Computed values

Experimentally, ZrO2 (P42/nmc) at ambient pressure has a volume of 11.16 Å³/atom (diffraction). PBEsol predicts that zirconium(IV) oxide [P4₂/nmc, #137] (at 8 GPa) (remark: doubtful) has a volume of 11 Å³ per atom. r2SCAN gives Ag2ZnSiH8 [P3m1] a formation energy of 0.4 eV per atom. r2SCAN gives Na₃Cr₄O₈ [Pmmn, #59] a magnetic moment of 0.7 μB per atom. HSE06 gives Sr₂HfSnO₆ [Fm-3m, #225] (in the Sr₂HfGeO₆ lattice) a calculated band gap of 6.9 eV. HSEsol predicts that CoNi₃O₄ [Cmmm, #65] has a magnetic moment of 1.1 μB per atom. PET-OMAD-S (machine-learned potential) predicts that MgSnN2 [R3m] has a shear modulus (Hill average) of 56.08 GPa, a Young's modulus (Hill average) of 145.5 GPa, an elastic constant C11 of 220.3 GPa, an elastic constant C12 of 86.54 GPa, an elastic constant C13 of 60.17 GPa and an elastic constant C33 of 222.9 GPa. PBE predicts that potassium dichloroargentate(I) [P-3m1, #164] has a calculated band gap of 2.6 eV. PBEsol predicts that Ti3VO8 [Cm] has a formation energy of -2.9 eV per atom. AM05 gives tetragonal SrCuO₂ (remark: doubtful) a density of states within about 0.2 eV of the Fermi level of 0.188 states/eV per atom. SevenNet-l3i5+D3(BJ) (machine-learned potential) gives In₂SeS [R3m, #160] a bulk modulus of 34 GPa. PBE+U predicts that Na2Ni4Zn2O7 [P42nm] has a lattice constant a of 10.75 Å and a lattice constant c of 3.085 Å. LDA gives TiW₂NbSi₄ [Pmm2, #25] a volume of 15 Å³ per atom.